AM05 run on scandium indium aluminum nitride Sc₂In₂AlN₅ (Imm2, #44), (010) surface plane, slab thickness = 9.2 Å finished: electron affinity = 3.02 eV
LDA run on rhenium aluminum boride Re₂AlB₂ (Cmmm, #65), (110) surface plane, slab thickness = 5.9 Å finished: electronic density of states near the Fermi level (within about 0.2 eV) = 0.736 states/eV per atom
r²SCAN run on InAlAsSb (P3m1), (11-20) surface, 6.5 Å film finished: electron affinity = 4.29 eV
PBEsol run on Zr₆Co₄GeSi₅ (Cm, #8) finished: lattice parameter a = 9.904 Å, length of lattice vector b = 3.828 Å, c-axis lattice parameter = 12.92 Å, conventional unit cell angle β = 90.80 degrees
SevenNet-l3i5 (machine-learned potential) run on (112̄0) Ga₂NP surface (R3m, #160), slab thickness = 3.5 Å finished: surface formation energy = 0.27 J m-2
SevenNet-l3i5+D3(BJ) (machine-learned potential) run on La2YLuO6 (P3m1), neutral Lu-on-La antisite (site 1 of 2), 30-atom cell, from the pure elements finished: formation energy E_f = -0.59 eV
PBEsol run on (010) WMoGeSi₃ surface (Amm2, #38), slab thickness = 6.8 Å finished: electronic density of states near the Fermi level (within about 0.2 eV) = 0.683 states/eV per atom
PBE run on zinc-blende GaBi (F-43m) finished: V/N = 33.6 Å3/atom
PBE+D3(BJ) run on niobium tungsten sulfide NbWS₄ (Pmmn, #59), freestanding sheet, number of layers: 2 finished: energy of cleavage = 0.59 J m-2
PET-OMat-S (machine-learned potential) run on AgBiS (Pnma), (010) surface, 6.6 Å film finished: surface formation energy = 0.18 J m-2
optB88-vdW run on Janus PtSSe (P3m1, #156), freestanding sheet, 1-layer finished: calculated lowest direct band-gap energy E_dir = 1.619 eV
r²SCAN run on Ni-Sn compound Ni₃Sn₂ (Pnma, #62) finished: V/N = 14.9 Å3/atom
PBEsol run on Li₃SbTe₄ (P4̄3m, #215), neutral Te(Sb) defect, vs. pure elements, 32 atoms/cell (remark: doubtful: it includes the strain energy of another functional's geometry) finished: formation energy E_f = 1.13 eV
PET-MAD-S 1.6 (machine-learned potential) run on Zn₂AsI (P3m1, #156) finished: lowest zone-center optical phonon frequency (negative if imaginary) = 47.17 1/cm
PBE run on tantalum tungsten silicide TaWSi₄ (C2/m, #12), neutral V(Ta) defect, simulation box of 36 atoms finished: electronic density of states near the Fermi level (within about 0.4 eV) = 0.291 states/eV per atom
PBEsol run on TiPtSe₃Te, I(Te) defect in a sheet, 1 in every 6 substituted (remark: doubtful) finished: work function = 4.76 eV
PBE run on ordered Ta₀.₅Nb₀.₅N (P6̄m2, #187) finished: V/N = 10.7 Å3/atom
r²SCAN run on Li₂ZrN₂ (lithium zirconium nitride) (P3̄m1, #164), (101̄1) surface plane, slab thickness = 7.5 Å finished: ionization potential (IP) = 3.43 eV
PBEsol run on (110) C11b Cr₂Al surface (I4/mmm, #139), slab thickness = 6.2 Å (remark: doubtful) finished: average nearest-neighbor distance = 2.369 Å, separation of the film's two opposite outermost atomic planes = 4.517 Å, closest atom–atom distance = 2.254 Å
r²SCAN run on CdZnSeTe (R3m, #160) finished: calculated maximum gap around the Fermi energy = 0.352 eV, calculated E_LUMO − E_HOMO = 0.352 eV
PBEsol run on ordered Sn₀.₃₁₂₅Ge₀.₆₈₇₅ (Pmm2, #25), Ga(Sn) defect (site 1 of 3), 1 in every 10 substituted finished: electronic density of states near the Fermi level (within about 0.4 eV) = 0.122 states/eV per atom
PET-OMAD-S+D3(BJ) (machine-learned potential) run on MoSeTe (Cm, #8), freestanding sheet, number of layers: 3 finished: energy of cleavage = 0.90 J m-2
r²SCAN run on (110) L10 CoPt surface, slab thickness = 5.7 Å finished: work function = 5.03 eV
PBEsol run on Ag2Se (Cmcm), (010) surface, 11.6 Å film finished: calculated Eg = 0.74 eV; vs observed: bulk Ag2Se (P212121): band gap = 0.2 eV (polycrystal)